DFT results

MgNiO3 (Pnma), (001) surface, 7.3 Å film by r2SCAN -> surface energy γ 1.69 J m-2
filled skutterudite EuFe4P12, neutral antisite P on the Fe sublattice (PFe), vs. pure elements, 34 atoms/cell by PBEsol -> energy of formation 2.02 eV
Ag-Al-Sn compound Ag9Al2Sn (P4/mmm) by PBEsol -> average DOS within approximately ±0.4 eV of the Fermi level 0.292 states/eV per atom
CdGeO3 (R-3c) by SevenNet-l3i5+D3(BJ) (machine-learned potential) -> ΔEf -1.42 eV per atom
cesium vanadium selenide CsVSe2 (C2/c), (100)-oriented surface, film thickness 10.5 Å by HSEsol -> largest local magnetic moment (spin contribution) 2.048 μB
calcium ruthenium silver oxide Ca2RuAgO6 (R3), substitutional K on the Ca site (KCa) (site 1 of 2), 1 out of 14 by r²SCAN+D3(BJ)-ATM -> energy of substitution 4.48 eV
V2W2CN3 (Fmm2), neutral W vacancy, 24-atom cell, from the pure elements by PET-OMat-S (machine-learned potential) -> energy of formation 2.34 eV
Ga3AlPAs3 (P3m1), (11-20)-oriented surface, film thickness 9.9 Å by HISS+SOC -> computed lowest direct bandgap 2.506 eV
Ga4Al2P3Sb3 (P3m1), substitutional Zn on the Ga site (ZnGa) (site 4 of 4), 1 out of 12 by LDA -> computed occupied-unoccupied gap 0.000 eV
Pt-Sn compound Pt2Sn (I4/mmm), substitutional Pd on the Pt site (PdPt), 1 out of 16 by r2SCAN -> unit-cell edge length a 3.960 Å, c-axis lattice parameter 7.371 Å, average distance from the impurity site to the 8 nearest atoms 2.755 Å, relative change in volume per atom -0.023 %
GaSi2P (I-42d) by r²SCAN+D3(BJ) -> volume 20.0 Å³ per atom
Hf-Au-Al compound HfAuAl (P-6m2), (11-20)-oriented surface, film thickness 6.6 Å by HSE06 -> electron work function 4.49 eV
palladium platinum cobalt germanide PdPtCo2Ge2 (P4mm), substitutional Ga on the Ge site (GaGe) (next to 4 Co, 1 Pd and 4 Pt), 1 out of 8 by HSE06 (remark: doubtful: it includes the strain energy of another functional's geometry) -> energy of substitution -1.20 eV
ordered GaTe0.5S0.5 (C2/m), two-dimensional structure, thickness of 2 layers by HSE06+D3 -> average nearest-neighbor distance ⟨dNN⟩ 2.422 Å, height difference Δz between the highest and lowest atoms 13.69 Å, average layer-to-layer distance 8.472 Å
Mn-Fe-Ga compound MnFe6Ga (P-6m2) by LDA (remark: doubtful) -> average DOS within approximately ±0.4 eV of the Fermi level 1.089 states/eV per atom, spin polarisation near the Fermi level -0.62 %, largest local magnetic moment (spin contribution) 2.279 μB
lanthanum tin oxide La2SnO5 (Pbam), (010)-oriented surface, film thickness 9.7 Å by SevenNet-0 (machine-learned potential) -> surface energy γ 1.00 J m-2
Sr-Pd-Cu-Zn compound Sr2Pd3CuZn4 (P-4m2) by PET-MAD-S 1.6 (machine-learned potential) -> Hill-averaged shear modulus GH 16.44 GPa, Hill-averaged Young's modulus 45.80 GPa, stiffness matrix element C11 102.6 GPa, stiffness matrix element C12 40.63 GPa, stiffness matrix element C13 65.31 GPa, stiffness matrix element C33 96.90 GPa
AgCu2Al (P4mm), neutral Cu vacancy (8-fold site), 32-atom cell, from the pure elements by LDA (remark: doubtful: it includes the strain energy of another functional's geometry) -> energy of formation 1.12 eV
zinc arsenide ZnAs2 (I4122) by HSE06 -> computed max. energy gap near EF 1.094 eV, computed occupied-unoccupied gap 1.094 eV [measured: ZnAs2 (P21/c): band gap 1.05 eV (a direct gap, at an unstated temperature, from exciton absorption spectra)]
scandium tin oxide Sc3SnO (P4/mbm), (100)-oriented surface, film thickness 12.3 Å by r²SCAN+rVV10 -> average DOS within approximately ±0.2 eV of the Fermi level 0.899 states/eV per atom
hafnium titanium chromium nitride Hf2TiCrN4 (I-4m2), neutral Cr monovacancy (VCr), simulation box of 32 atoms by N12 (remark: doubtful) -> average DOS within approximately ±0.4 eV of the Fermi level 0.368 states/eV per atom, spin polarisation near the Fermi level 10.88 %, cell spin magnetic moment 2.999 μB, largest local magnetic moment (spin contribution) 2.478 μB
platinum arsenide PtAs (P63/mmc), (10-10)-oriented surface, film thickness 6.7 Å by PBEsol -> surface energy γ 0.70 J m-2
C54 TiGe2, (010)-oriented surface, film thickness 8.5 Å by PBEsol -> surface energy γ 1.55 J m-2
Co2Cu5 (R-3m), (11-20) surface, 6.2 Å film by r2SCAN -> magnetic moment per atom 0.54 μB per atom